1. Al1 Ga6 Sb7 in R3: GGA-PBE volume 30 Å³/atom
2. Hf1 N2 W1 in P-6m2, +1.2% uniaxial strain along [0001]: CHGNet 0.3.0 (machine-learned potential) volume 11 Å³/atom
3. CsSn4As3 in P4/mmm: r²SCAN density of states within about 0.2 eV of the Fermi level 0.285 states/eV per atom
4. Ge1 O8 Si2 Sn1 in Pmmm: r²SCAN formation energy -2.2 eV/atom
5. AlGa7PAs7 in Cm: MACE-MPA-0 (machine-learned potential) volume 23 Å³/atom
6. Zr2GeSiO8 in R3m, at 1.5 GPa: GGA-PBE change in volume -1.499 %
7. cubic perovskite lead titanate: optB88-vdW volume 13 Å³/atom [measured: PbTiO3 (P4mm): volume = 12.63 Å³/atom (diffraction)]
8. Cd1 In1 Li2 in Fm-3m, at 2 GPa: GGA-PBEsol bulk modulus 46 GPa
9. high quartz (silica), +1.2% biaxial strain in the (0001) plane: LDA electron effective mass 0.71 m_e [measured: SiO2 (amorphous): electron mass = 0.5 m_e (film, tunnelling effective mass, thermally grown thin oxide, Fowler-Nordheim tunnelling)]
10. Nb1 P2 Ta1 in Imm2, -3% biaxial strain in the (010) plane, other dimensions held: GGA-PBEsol mean distance to the nearest neighbour 2.464 Å, shortest distance from P to its first shell of neighbours 2.453 Å, longest distance from P to its first shell of neighbours 2.476 Å
11. Al1 In1 Sb2 in R3m: GW (G₀W₀@PBE) calculated smallest direct gap 0.787 eV
12. B6 Fe21 Lu2 in Fm-3m: GGA-PBE formation energy -0.2 eV/atom
13. Mo3 Ta1 W2 in Pm, -1.5% uniaxial strain along [100]: GGA-PBEsol volume 16 Å³/atom
14. tetragonal BiOCl in P4/nmm, +2% uniaxial strain along [001], other dimensions held: PBE+D3(BJ) energy relative to the unstrained cell 0.753 meV/atom, uniaxial stress, positive in tension 0.855 GPa
15. cubic cesium silver antimony bromide, -2% biaxial strain in the (001) plane: PET-OMat-S (machine-learned potential) energy relative to the unstrained cell 3.028 meV/atom, mean in-plane stress, positive in tension -0.732 GPa
16. As2 In5 P1 Sb2 in R3m, -3% biaxial strain in the (0001) plane: PET-OMat-S (machine-learned potential) volume 30 Å³/atom
17. NbN in I41md, -1.5% biaxial strain in the (001) plane: GGA-PBE strain normal to the (001) plane 0.707 %
18. C2 Nb1 Ta1 in P4/mmm, on the lattice of TaNbN2: GGA-PBE mean Fermi velocity 8.786 10⁵ m/s
19. aluminum tantalate in Cmmm: GGA-PBE density 7.084 g/cm³, mean distance to the nearest neighbour 1.961 Å, lattice constant a 6.440 Å, lattice constant b 6.589 Å, lattice constant c 3.004 Å, mean distance from the Al site to its 6 nearest neighbours 1.953 Å [measured: AlTaO4 (alumotantite, Pbcn): density = 7.47 g/cm³]
20. Al1 As2 In2 P1 in Cm: HSE06@PBE calculated smallest direct gap 1.095 eV
21. Al1 C2 Mg1 Ni6 in P4/mmm, at 15 GPa: GGA-PBE volume 10 Å³/atom
22. VMoS2Se2 in P-6m2, +2.4% biaxial strain in the (0001) plane, other dimensions held: PBE+D3(BJ) mean distance to the nearest neighbour 2.457 Å, shortest distance from Se to its first shell of neighbours 2.481 Å, longest distance from Se to its first shell of neighbours 2.481 Å
23. FeNi in Pm-3m: GGA-PBEsol volume 11 Å³/atom [measured: FeNi (P4/mmm): volume = 11.49 Å³/atom (diffraction)]
24. Cs1 O8 P2 Sb1 in P-3, +1.6% uniaxial strain along [0001]: optB88-vdW electron effective mass 1.14 m_e
25. CuAlSe2 in Amm2: LDA volume 19 Å³/atom [measured: CuAlSe2 (I-42d): volume = 21.54 Å³/atom (diffraction)]
26. Li2 O2 Pb1 in C2/c: GGA-PBE electron effective mass 0.61 m_e
27. titanium dioxide-B, -2% biaxial strain in the (001) plane: Buckingham (force field) energy relative to the unstrained cell 12.15 meV/atom, mean in-plane stress, positive in tension -8.464 GPa
28. Al2 S1 Se1, atomically thin sheet: r²SCAN ionization potential 6.2 eV
29. C1 Cu4 O6 Si1 in C2, at 2 GPa: HSE03 calculated band gap 2.7 eV
30. C4 Ge2 Pb1 Si5 in Pmm2: PET-OMat-S (machine-learned potential) shear modulus (Hill average) 70.60 GPa, Young's modulus (Hill average) 177.8 GPa
31. rock-salt zinc oxide in Fm-3m: LDA electron effective mass 0.21 m_e [measured: ZnO (hexagonal, P63mc): electron mass = 0.27 m_e (300 K)]
32. C4 Ta1 Ti6 V1 in Cm: GGA-PBE shortest distance from Ti to its first shell of neighbours 2.086 Å, longest distance from Ti to its first shell of neighbours 2.130 Å